CdSe<sub>2</sub>Zn (Cm), -1.6% biaxial strain in the (001) plane by HSE06@PBE -> theoretical E<sub>g</sub> (direct) 1.784 eV [experimental value: unstrained CdSe2Zn (alloy, F-43m): band gap = 2.1 eV (experimental value quoted from Adachi's 2009 compilation)]
SnSe (Cmcm), -0.5% uniaxial strain along [100] by HSE06@PBE -> theoretical E<sub>g</sub> (direct) 0.763 eV [experimental value: unstrained SnSe (orthorhombic layered Pmcn, Pnma): smallest direct gap = 1.05 eV (300 K, polarised white-light reflection/transmission)]
As<sub>4</sub>Ga<sub>5</sub>P (I-4), -0.75% biaxial strain in the (001) plane by DFT-PBE -> theoretical E<sub>g</sub> (direct) 0.463 eV [experimental value: unstrained GaP0.2As0.8 (alloy, F-43m): band gap = 1.65 eV (300 K, direct, electroreflectance)]
As<sub>2</sub>Ga<sub>3</sub>P (Imm2) by GW (G0W0@PBE) -> theoretical E<sub>g</sub> (direct) 1.390 eV
MgO<sub>8</sub>Sn<sub>6</sub>Zn, freestanding sheet, +4% biaxial strain in its plane by hybrid DFT (HSE06) -> theoretical E<sub>g</sub> (direct) 3.472 eV
WMoO4 (P-6m2) by hybrid DFT (HSE06) -> theoretical E<sub>g</sub> (direct) 2.030 eV
BiO<sub>4</sub>PTa<sub>2</sub>Te<sub>4</sub> (Cm) by PBE0@PBE (remark: doubtful: the step to a band edge, which was taken from another method's bands, may not hold here) -> theoretical E<sub>g</sub> (direct) 1.380 eV
rock salt barium selenide (Fm-3m), +1.2% uniaxial strain along [111] by GW (G0W0@PBE) -> theoretical E<sub>g</sub> (direct) 3.303 eV [experimental value: unstrained BaSe (NaCl structure, Fm-3m): smallest direct gap = 3.66 eV (2 K, at X)]
Al<sub>2</sub>AsP (R3m), +4.5% biaxial strain in the (0001) plane by HSE06@PBE -> theoretical E<sub>g</sub> (direct) 2.050 eV
Ge2BiSbTe5 (R3m) by r2SCAN+rVV10 -> theoretical E<sub>g</sub> (direct) 0.344 eV
CSiO4 (F222) by DFT-PBEsol -> theoretical E<sub>g</sub> (direct) 6.869 eV
CrMoO<sub>6</sub>, freestanding sheet by hybrid DFT (HSE06) -> theoretical E<sub>g</sub> (direct) 2.797 eV
O<sub>6</sub>SnSr<sub>2</sub>Zr (I4/m) by hybrid DFT (HSE06) -> theoretical E<sub>g</sub> (direct) 5.964 eV
Al<sub>4</sub>Mg<sub>3</sub>N<sub>8</sub>Zn<sub>3</sub> (C2), -1.5% uniaxial strain along [010] by HSE06@PBE -> theoretical E<sub>g</sub> (direct) 3.496 eV
greenockite (cadmium sulfide), +3% uniaxial strain along [11-20] by PBE0@PBE -> theoretical E<sub>g</sub> (direct) 2.780 eV [experimental value: unstrained CdS (wurtzite, P63mc): band gap = 2.45 eV (direct)]
ZrS2 (P-3m1) by PBE+D3(BJ) -> theoretical E<sub>g</sub> (direct) 1.417 eV
AgCsO (I4/mmm), at 4 GPa by HSE06@PBE -> theoretical E<sub>g</sub> (direct) 2.700 eV
Al<sub>2</sub>AsGa<sub>2</sub>P<sub>2</sub>Sb (Cm), -1% biaxial strain in the (100) plane by GLLB-SC -> theoretical E<sub>g</sub> (direct) 1.217 eV
MgO<sub>4</sub>Zn<sub>3</sub> (P3m1), -2% uniaxial strain along [0001] by PBE0@PBE -> theoretical E<sub>g</sub> (direct) 3.778 eV [experimental value: Mg0.25Zn0.75O (alloy, wurtzite, P63mc): band gap = 3.8 eV (film, 300 K, optical absorption)]
Mg2SnGeO6 (R3), +1.5% shear strain between [0001] and [11-20] by HSE06@PBE -> theoretical E<sub>g</sub> (direct) 4.722 eV
zirconium tetrachloride (P2/c), +1.2% shear strain between [001] and [010] by hybrid DFT (HSE06) -> theoretical E<sub>g</sub> (direct) 4.877 eV
CdMgO<sub>3</sub>Zn (Imm2) by TASK -> theoretical E<sub>g</sub> (direct) 1.980 eV
C<sub>2</sub>InV (R3m) by DFT-PBE -> theoretical E<sub>g</sub> (direct) 1.204 eV
Cd2SnSiO6 (R3), -3.6% biaxial strain in the (10-10) plane, other dimensions held by HSE06@PBE -> theoretical E<sub>g</sub> (direct) 3.812 eV